First-principles data

[r²SCAN] MoPdPt (Cmmm, orthorhombic): ΔHf = -0.22 eV atom⁻¹
[HSE06] Ce₂MoO₆ (I-42m, tetragonal) (remark: doubtful): computed bandgap = 0.91 eV
[GGA-PBEsol] δ-TaN (Fm-3m, cubic), P = 5 GPa: average DOS within approximately ±0.2 eV of the Fermi level = 0.401 states/eV per atom, mean Fermi velocity ⟨vF⟩ = 10.09 10⁵ m/s
[GGA-PBEsol] ordered Hf₁.₅Ti₁.₅Ni₂Zn (I4/mmm, tetragonal), ordering with I4/mmm symmetry, 78% of pairs unlike: computed bandgap = 0.00 eV
[HSE06] FeCo₂Ni (I-4m2, tetragonal), +1.6% (001) biaxial strain: computed bandgap = 0.00 eV
[HLE17] RbF5 (I41/amd), on the lattice of KF5 (remark: doubtful): hole effective mass (harmonic mean over directions) = 0.490 mₑ
[PET-OMat-S (machine-learned potential)] CuPtAgAl (F-43m, cubic): ΔHf = -0.18 eV atom⁻¹
[r²SCAN] Ti₆PdSe₂ (P-62m, hexagonal), in the unit cell of Zr₆PdSe₂: average DOS within approximately ±0.2 eV of the Fermi level = 0.754 states/eV per atom, arithmetic mean of the Voigt and Reuss shear moduli = 30.35 GPa, VRH-averaged elastic modulus E = 73.88 GPa, C11 = 83.82 GPa, C12 = 26.60 GPa, C13 = 20.53 GPa
[RPA@r2SCAN] NaZnAsO₄ (I-4, tetragonal) (remark: doubtful: it includes the strain energy of another functional's geometry): ΔHf = -1.77 eV atom⁻¹
[PET-MAD-S 1.6 (machine-learned potential)] ordered HfSi₀.₅Ge₀.₅ (Fm-3m, cubic), P = 12 GPa: atomic volume = 16.3 A^3/atom
[LDA] Ba₃Hg₄Ge₂ (C2/m, monoclinic) (remark: doubtful: it includes the strain energy of another functional's geometry): ΔHf = -0.59 eV atom⁻¹
[HSE06] Ni4CuSn2Sb (I4/mmm): atomic volume = 16.4 A^3/atom
[HSE06] Pb₃Mg₃S₂Se₄ (Cm, monoclinic): computed minimum direct energy gap = 1.884 eV
[LDA] Ca2Zn5Al2 (P4/mmm) (remark: without LO-TO splitting): maximum zone-center phonon frequency (no LO-TO splitting) = 349 cm^-1
[MS0] IrRu₇ (Fm-3m, cubic): ΔHf = 0.07 eV atom⁻¹
[BEEF-vdW] ScTaRuIn (P4mm, tetragonal): average DOS within approximately ±0.2 eV of the Fermi level = 0.799 states/eV per atom, mean Fermi velocity ⟨vF⟩ = 2.253 10⁵ m/s
[SevenNet-0 (machine-learned potential)] CsNiF3 (Pm-3m): atomic volume = 15.3 A^3/atom; vs observed: CsNiF3 (P63/mmc): volume = 17.60 Å³/atom (diffraction)
[PET-OMat-S+D3(BJ) (machine-learned potential)] GeH₃Cl (Cmc2₁, orthorhombic), +2% (001) biaxial strain: atomic volume = 16.3 A^3/atom
[r²SCAN] BaCdTiSe₄ (P2₁/m, monoclinic), in the unit cell of BaSrTiSe₄ (remark: doubtful: a control may not isolate what it is meant to, or may not be quite as described): electron effective mass = 1.02 mₑ
[LDA] Ge₅Si₄C₃ (Pm, monoclinic): average DOS within approximately ±0.4 eV of the Fermi level = 0.095 states/eV per atom
[r²SCAN] SrSnTeO₆ (P312, trigonal): electron effective mass = 0.43 mₑ
[LDA] Mg₂ZnAl (P2₁/m, monoclinic), ordering with P21/m symmetry, 100% of pairs unlike (remark: doubtful: it includes the strain energy of another functional's geometry): energy difference ΔE with respect to the Amm2 ordered configuration = -2.266 meV atom⁻¹
[HLE16] BaV3O8 (P21/m): highest spin moment of any atom = 1.306 μ_B
[HSE06] TaW₂Ru (Fm-3m, cubic): computed bandgap = 0.00 eV
[GGA-PBEsol] V₂CrRu₉ (P4/mmm, tetragonal): bulk modulus = 312 GPa
[GGA-PBEsol] Be3CdCu3S7 (R3m): atomic volume = 16.6 A^3/atom
[MACE-MPA-0 (machine-learned potential)] CsMnO₂ (Fd-3m, cubic): frequency of the lowest Γ-point optical mode (negative values denote imaginary frequencies) = -250.5 cm^-1
[HSE06] Sr4Au3Sb (I4/mmm), -1% biaxial strain in the (001) plane: average DOS within approximately ±0.2 eV of the Fermi level = 0.463 states/eV per atom, elastic strain energy = 1.483 meV atom⁻¹, average in-plane stress (σxx + σyy)/2 (tensile > 0) = -0.848 GPa
[HSE06] In₃NiAl₃Ge₂ (P-62m, hexagonal): bulk modulus = 75 GPa
[GGA-PBEsol] ordered Cs₂GeCl₂I₀.₅Br₁.₅ (Amm2, orthorhombic): hole effective mass (harmonic mean over directions) = 0.238 mₑ, median of the energy distribution of optical transitions = 5.373 eV
[r2SCAN+rVV10] C6H12O6Re2S2 (P-1), at 2 GPa: atomic volume = 9.9 A^3/atom; vs observed: C6H12O6Re2S2 (P-1) at ambient pressure: volume = 11.32 Å³/atom (173 K, diffraction)
[LDA] Zr₈Mo (I4/mmm, tetragonal): computed bandgap = 0.00 eV